{"formula": "Au2GaSb2", "sg": "Cmc21", "xc": "DFT-HSE06", "average DOS within approximately ±0.2 eV of the Fermi level [states/eV per atom]": 0.358}
{"formula": "CdBi2S4", "sg": "R-3m", "case": "-0.75% axial strain in the [1-100] direction", "xc": "HSE06+D3", "mean transverse normal strain [%]": 0.248}
{"formula": "CsNa2P", "sg": "Fm-3m", "xc": "DFT (LDA)", "lowest optical phonon frequency at Γ (imaginary shown as negative) [cm^-1]": 87.33}
{"formula": "yttrium orthoaluminate", "sg": "Pnma", "case": "(001) plane strained biaxially by +1%", "xc": "DFT-HSE06", "calculated bandgap energy [eV]": 7.51}
{"formula": "GdNi4Ga2Al", "sg": "R-3m", "xc": "SevenNet-0 (machine-learned potential)", "atomic volume [A^3/atom]": 14.6}
{"formula": "In2CrTeO8", "sg": "Cmmm", "xc": "PET-OMat-S (machine-learned potential)", "lowest optical phonon frequency at Γ (imaginary shown as negative) [cm^-1]": 63.41}
{"formula": "Mg3TeSe2", "sg": "Immm", "xc": "DFT-r2SCAN", "atomic volume [A^3/atom]": 22.4}
{"formula": "HfPd6Al", "sg": "Cmmm", "case": "P4/mmm site ordering", "xc": "mBEEF", "calculated bandgap energy [eV]": 0.00}
{"formula": "Cu2GaAlS4", "sg": "I-4", "xc": "DFT-r2SCAN", "atomic volume [A^3/atom]": 18.5}
{"formula": "C12H16NiO2S8", "sg": "P-1", "xc": "TM", "remark": "doubtful", "average electron effective mass [m₀]": 2.70}
{"formula": "GaB5P6", "sg": "P3m1", "xc": "DFT-r2SCAN", "ΔE_f [eV atom⁻¹]": -0.33}
{"formula": "In2Ga3As2Sb3", "sg": "R3m", "xc": "DFT-r2SCAN", "theoretical density [g/cc]": 5.496, "mean nearest-neighbour distance [Å]": 2.612, "a [Å]": 4.331, "unit-cell parameter c [Å]": 53.22, "average distance from the As site to its 4 nearest neighbors [Å]": 2.606}
{"formula": "Co4FePtNi12", "sg": "P-1", "case": "ε = +2% along [100], all other strain components zero", "xc": "DFT-r2SCAN", "calculated bandgap energy [eV]": 0.00}
{"formula": "MoSnS2Se2", "sg": "C2/m", "xc": "vdW-DF3-opt2", "calculated bandgap energy [eV]": 0.00}
{"formula": "LaAg2O4", "sg": "I41/a", "case": "(001) biaxial strain, ε_∥ = +1.5%, ε_⊥ = 0", "xc": "DFT-r2SCAN", "mean nearest-neighbour distance [Å]": 2.141, "smallest first-neighbour distance of silver [Å]": 2.073, "distance from Ag to its farthest first-shell neighbor [Å]": 2.092}
{"formula": "CuRu4Ni3", "sg": "P2/m", "xc": "vdW-DF3-opt2", "remark": "doubtful: the average over energy may be far from the value at the Fermi level itself, and can even change the other way", "average DOS within approximately ±0.2 eV of the Fermi level [states/eV per atom]": 1.312}
{"formula": "Ba2SrAl2SnO9", "sg": "P-3m1", "case": "(0001) plane strained biaxially by +2.25%", "xc": "DFT-PBEsol", "atomic volume [A^3/atom]": 12.6}
{"formula": "Zn6SSe2Te3", "sg": "Pmm2", "xc": "DFT-r2SCAN", "average electron effective mass [m₀]": 0.14}
{"formula": "BiN2F5", "sg": "Immm", "xc": "PET-MAD-S 1.6+D3(BJ) (machine-learned potential)", "atomic volume [A^3/atom]": 18.2}
{"formula": "carbon ditelluride", "sg": "P63/mmc", "xc": "rev-vdW-DF2", "average DOS within approximately ±0.2 eV of the Fermi level [states/eV per atom]": 0.528}
{"formula": "PbSiO3", "sg": "Pm-3m", "xc": "DFT (LDA)", "average electron effective mass [m₀]": 0.30}
{"formula": "ZnInSbTe", "sg": "R3m", "xc": "DFT-r2SCAN", "ΔE_f [eV atom⁻¹]": -0.36}
{"formula": "vanadium aluminum carbide", "sg": "R3m", "xc": "BLYP", "calculated bandgap energy [eV]": 0.00, "expt.": "V2AlC (MAX phase, P63/mmc): band gap 0 eV (a metal, no gap)"}
{"formula": "HfZrSn2As2", "sg": "Pmma", "xc": "SevenNet-l3i5 (machine-learned potential)", "atomic volume [A^3/atom]": 21.0}
{"formula": "Y3GeN", "sg": "Pm-3m", "xc": "DFT-PBEsol", "atomic volume [A^3/atom]": 20.3}
{"formula": "TiNiCo6", "sg": "P4/mmm", "case": "ordered P4/mmm structure with 33% unlike-atom pairs", "xc": "WC", "average DOS within approximately ±0.4 eV of the Fermi level [states/eV per atom]": 1.089, "spin polarization P close to the Fermi level [%]": -64.37, "largest single-site spin moment (m_max) [Bohr magnetons]": 1.655}
{"formula": "BaLi4Sb2", "sg": "R-3m", "case": "+2.25% shear deformation between [0001] and [11-20]", "xc": "DFT-HSE06", "calculated bandgap energy [eV]": 0.98}
{"formula": "VAu7", "sg": "I4/mmm", "xc": "SevenNet-l3i5 (machine-learned potential)", "lowest optical phonon frequency at Γ (imaginary shown as negative) [cm^-1]": 44.15}
{"formula": "Ta2W3Ni", "sg": "C2", "case": "at 8 GPa", "xc": "DFT-PBEsol", "average DOS within approximately ±0.2 eV of the Fermi level [states/eV per atom]": 0.887}
{"formula": "CdI2-type tin diselenide", "xc": "DFT-HSE06", "calculated min. direct gap [eV]": 1.867, "median energy of optical transitions [eV]": 4.728, "expt.": "smallest direct gap 1.62 eV (CdI2 type (C6), direct transition, optical absorption)"}
{"formula": "RhNi3Cu4", "sg": "I4/mmm", "xc": "DFT-r2SCAN", "a [Å]": 3.558, "unit-cell parameter c [Å]": 14.44, "theoretical density [g/cc]": 9.687, "mean nearest-neighbour distance [Å]": 2.493, "smallest first-neighbour distance of copper [Å]": 2.485, "distance from Cu to its farthest first-shell neighbor [Å]": 2.581}
{"formula": "MnNiAl2", "sg": "P4/mmm", "xc": "SCAN", "net magnetization [μ_B/atom]": 0.72, "expt.": "Ni0.5Mn0.5Al (alloy, Pm-3m): saturation moment per atom 0.385 μB (4 K, vibrating sample magnetometry)"}